Simulation summary

- rutile germanium oxide (110), d$_{slab}$ = 9.4 Å: HSE06@PBE calculated E$_g$ 3.05 eV [expt.: bulk GeO2 (rutile, P42/mnm): band gap = 4.68 eV]
- Li$_2$Zn$_2$GaSb (Pm): r2SCAN+SOC electronic density of states near the Fermi level (within about 0.4 eV) 0.164 states/eV per atom
- ZrSnTe$_4$, neutral Te vacancy defect (next to 1 Sn and 2 Zr) in a sheet, 36-atom supercell, elemental reference states: DFT-PBEsol (remark: doubtful: it includes the strain energy of another functional's geometry) formation enthalpy 0.63 eV
- TiO2(B) (C2/m), (001) surface, 12.5 Å film: DFT (LDA) ionization potential (IP) 7.24 eV [expt.: TiO2 (P42/mnm): ionisation energy = 7.57 eV (single crystal, (001) face, UPS work function plus XPS valence-band edge)]
- YSc$_3$Al$_2$N$_6$ (Pm): PET-MAD-S 1.6 (machine-learned potential) bulk modulus B$_0$ 142 GPa
- HfLiGa (11$\bar{2}$0) (P$\bar{6}$m2), d$_{slab}$ = 11.0 Å: DFT-PBE mean nearest-neighbour (NN) spacing 2.647 Å, height difference between the highest and lowest nuclei in the film 9.883 Å, minimum nearest-neighbour distance 2.460 Å
- Y$_2$ScInAl$_8$N$_{12}$ (Cm): TPSS CBM effective mass 0.35 m_0
- TaMoS$_4$ (P$\bar{6}$m2): rev-vdW-DF2 (remark: doubtful) electronic density of states near the Fermi level (within about 0.4 eV) 0.336 states/eV per atom
- CdMnTe2 (Pmn21): PET-OMat-S (machine-learned potential) (remark: not the ground state) lowest q = 0 optical phonon frequency ν$_{opt}$ (minus sign if imaginary) 30.14 cm⁻¹
- HfRuTiN$_3$ (010) (Imm2), d$_{slab}$ = 4.1 Å: DFT-PBEsol electronic density of states near the Fermi level (within about 0.2 eV) 0.718 states/eV per atom
- Sc$_2$TaNbRu$_4$Si$_4$ (Pm): PET-OMat-S (machine-learned potential) Hill-averaged shear modulus G$_H$ 80.68 GPa, Hill Young's modulus E$_H$ 212.0 GPa, highest zone-center phonon frequency of the computed cell 408.8 cm⁻¹, energy relative to the composition-weighted average of ScTaRu$_2$Si$_2$ and ScNbRu$_2$Si$_2$ in their Pmn21 forms -0.615 meV/atom, ν (Hill average) 0.314, polycrystalline longitudinal sound velocity 6.145 km/s
- ZrTiV$_2$Si$_8$ (C222): DFT-PBE atomic volume 14.2 Å³/atom
- ZrNiSi$_2$ (Pmn2$_1$): optB86b-vdW electronic density of states near the Fermi level (within about 0.2 eV) 0.280 states/eV per atom
- ordered GaSe$_{0.5}$S$_{0.5}$ (P6$_3$mc), two-dimensional (2D) nanosheet, layer count 2: LDA+SOC (remark: doubtful) ionization potential (IP) 5.65 eV
- Bi2SeTe2 (R3m), sheet, 2 layers: hybrid DFT (HSE06) calculated E$_g$ 0.89 eV [expt.: bulk Bi2SeTe2 (kawazulite, rhombohedral tetradymite-type, R-3m): band gap = 0.3 eV (single crystal, 295 K, infrared reflectance with Kramers-Kronig analysis)]
- reidite (zirconium orthosilicate) (I4$_1$/a): DFT (r2SCAN) calculated largest gap near E$_F$ 4.693 eV, calculated energy separation between the highest filled and lowest empty states 4.693 eV [expt.: ZrSiO4 (body-centred tetragonal, I41/amd): band gap = 6.5 eV (approximate experimental value)]
- Ba2Sr4PbSnO2 (P-4m2): PBE0 (remark: doubtful: it includes the strain energy of another functional's geometry) energy relative to the composition-weighted average of Sr$_6$PbSnO$_2$ and Ba$_6$PbSnO$_2$ in their P4/mmm forms 23.65 meV/atom
- ordered Mo$_{0.5}$W$_{0.5}$Si$_2$ (100) (Cmmm), d$_{slab}$ = 6.8 Å: DFT (LDA) electronic density of states near the Fermi level (within about 0.2 eV) 0.645 states/eV per atom
- ordered Sc$_{0.75}$Al$_{0.25}$N (C2/m): HSE06+D3(BJ) calculated largest gap near E$_F$ 1.334 eV, calculated energy separation between the highest filled and lowest empty states 1.334 eV
- CsSrBr3 (Pnma), (100) surface, 8.4 Å film: HSE06@PBE electron affinity (EA) 2.06 eV
- ordered Mg$_{0.75}$Zn$_{0.25}$O (Pm$\bar{3}$m), N substituting for O (next to 4 Mg and 2 Zn), doped with 12.5% nitrogen: LAK (remark: doubtful: the moment doesn't fit the electron count, so bands are partly filled on this k-mesh) net magnetic moment of the simulation cell (spin only) 0.824 Bohr magnetons, largest local magnetic moment (spin contribution) 0.347 Bohr magnetons
- Ta$_4$CN (P2$_1$/m): DFT-PBEsol electronic density of states near the Fermi level (within about 0.4 eV) 0.357 states/eV per atom
- zinc germanium arsenide (ZnGeAs$_2$), (110) thin film, about 8 Å thick, with phosphorus in place of the outermost arsenic: DFT (LDA) electron affinity (EA) 4.85 eV
- Be2SiGeAs4 (I-4), Sb substituting for Si, 1 in 5: PBE0 (remark: doubtful: the k-mesh, or the interpolation on it, may be too coarse) calculated largest gap near E$_F$ 1.300 eV
- ordered Sc$_{0.5}$In$_{0.5}$N (11$\bar{2}$0) (P3m1), d$_{slab}$ = 8.9 Å: B3LYP+D3(BJ)-ATM calculated lowest direct bandgap 2.641 eV
- ZrSiC$_2$ (R3m), neutral native Si interstitial, 64-atom supercell, elemental reference states: DFT-PBEsol formation enthalpy 0.68 eV
- ordered Sr$_{0.25}$Ca$_{0.75}$Mg$_2$ (P3m1): PET-MAD-S 1.6 (machine-learned potential) v$_t$ (polycrystal) 3.121 km/s, θ$_D$^el 332.9 K
- ZrN (P63/mmc), (10-10) surface, 13.8 Å film: DFT-PBE γ$_{surf}$ 2.04 J/m²
- HfSeTe (P3m1), two-dimensional (2D) nanosheet, layer count 3: PBE+D3(BJ) cleavage energy 0.48 J/m²
- BaSrRu$_2$O$_6$ (Amm2), N substituting for O (site 2 of 4), site fraction 1/18: DFT (LDA) (remark: doubtful: it includes the strain energy of another functional's geometry) substitutional energy 1.98 eV
- SiPb (11$\bar{2}$0) (P6$_3$mc), d$_{slab}$ = 6.6 Å: DFT-PBE work function Φ 4.81 eV
- zirconium carbosulfide MAX phase (11$\bar{2}$0), d$_{slab}$ = 6.8 Å: SevenNet-l3i5 (machine-learned potential) γ$_{surf}$ 1.68 J/m²